Computed values

- α-zinc diphosphide [P4_32_12, No. 96], -2.25% [001] uniaxial strain: r²SCAN atomic volume 19.5 Å³ per atom [measured: unstrained ZnP2 (P41212): volume = 19.99 Å³/atom (diffraction)]
- InGa2B2Bi5 [R3m]: r²SCAN atomic volume 28.7 Å³ per atom
- Ge7C [Pm, No. 6]: HSE12s atomic volume 19.7 Å³ per atom
- InGa3P3Sb [P3m1, No. 156], pressure: 3 GPa: r2SCAN+rVV10+SOC atomic volume 22.5 Å³ per atom
- K3H2F [Immm, No. 71], pressure: 1.5 GPa: HSE06 atomic volume 19.9 Å³ per atom
- dipotassium pentafluoroaluminate (K2AlF5) [P4/mmm, No. 123]: r2SCAN+D3(BJ)-ATM atomic volume 15.8 Å³ per atom [measured: volume = 16.45 Å³/atom (diffraction)]
- ilmenite-type LiNbO3 [R-3], -1% biaxial strain in the (11-20) plane: PBEsol atomic volume 10.9 Å³ per atom [measured: unstrained LiNbO3 (R-3): volume = 11.26 Å³/atom (diffraction)]
- CaSbO2Cl [P2_1/m, No. 11], biaxial ε∥ = +2%, (001) plane: PET-MAD-S 1.6 (machine-learned potential) atomic volume 19.7 Å³ per atom